HSE06+D3 predicts that SiSe2 (P-4m2) has an average volume per atom of 25.6 A^3/atom. Measurements on SiSe2 (Ibam) find a volume of 28.28 Å³/atom (diffraction). SevenNet-l3i5 (machine-learned potential) predicts that PtNbGe (Pnma, no. 62) has an average volume per atom of 16.4 A^3/atom. r2SCAN+D3(BJ) predicts that RhGeTe (Pbca) has an average volume per atom of 19.5 A^3/atom. r2SCAN+SOC gives Pt3PdNb4Ge4 (Pm, no. 6) an average volume per atom of 16.0 A^3/atom. r2SCAN+D3(BJ) gives WMoNbTaSe8 (Pm, no. 6) an average volume per atom of 21.2 A^3/atom. PBEsol predicts that La2OSe2 (Cmc21) has an average volume per atom of 24.3 A^3/atom. PBEsol gives Ag2SrSbAs (P4/nmm, no. 129) an average volume per atom of 23.4 A^3/atom. r²SCAN gives Pd2Cr2C (R-3m, no. 166) an average volume per atom of 11.7 A^3/atom. PET-OMat-S (machine-learned potential) predicts that CaPtP (Pmc21) has an average volume per atom of 20.1 A^3/atom. PET-MAD-S 1.6 (machine-learned potential) gives Co6ScGe6 (P6/mmm, no. 191) an average volume per atom of 12.8 A^3/atom. PBEsol gives CoTi3Zr3Se2 (P-62m, no. 189) an average volume per atom of 16.8 A^3/atom. SevenNet-l3i5 (machine-learned potential) gives PtIrCu2Al6 (Cm) an average volume per atom of 15.6 A^3/atom. r²SCAN predicts that BaNb2O6 (Pbam) has an average volume per atom of 13.9 A^3/atom. Measurements on BaNb2O6 (P21/c) find a volume of 13.86 Å³/atom (diffraction). r2SCAN+rVV10 gives V2OF4 (C2/c, no. 15) an average volume per atom of 11.4 A^3/atom. r²SCAN gives Zr3NO (R-3) an average volume per atom of 14.4 A^3/atom. PBEsol gives TaBa2S2Se2 (I4/mmm, no. 139) an average volume per atom of 26.2 A^3/atom.